Computed values

According to DFT-PBEsol, SrLuAgSSe2 (Cmcm) has a formation energy from the elements of -1.53 eV atom⁻¹.
According to PBEsol+DMFT, tetragonal TiMn$_{2}$Mg (P4/mmm) has a theoretical energy gap of 0.00 eV.
According to DFT (LDA), MgCd3SeTe3 (R3m) has a volume per atom of 31.4 Å^3/atom.
At the DFT-PBEsol level, cubic tantalum (Im$\bar{3}$m) shows a polycrystalline longitudinal sound velocity of 4.225 km/s, a transverse acoustic velocity v$_{T}$ in polycrystalline form of 2.036 km/s and a Debye temperature from elastic constants of 261.4 K. Experimentally, it has a longitudinal speed of sound of 4100 m/s (bcc), a transverse speed of sound of 2 km/s (293 K) and a Debye temperature of 256 K (polycrystal, calorimetric, T^3 term of normal-state heat capacity in 3 T).
At the DFT (r2SCAN) level, tetragonal MgCdSnPbS$_{4}$ (I$\bar{4}$) shows a formation energy from the elements of -0.70 eV atom⁻¹.
According to hybrid DFT (HSE06), monoclinic La$_{4}$AlSiNO$_{8}$ (P2$_{1}$/c) has a frequency of the lowest Γ-point optical mode (negative values denote imaginary frequencies) of 66.96 cm⁻¹.
According to DFT-PBEsol, BaTi2AlO6 (Cm) has a net magnetic moment μ of 0.09 μB per atom.
At the DFT-PBEsol level, Co4NiAl3 (P4mm) shows a net magnetic moment μ of 0.61 μB per atom.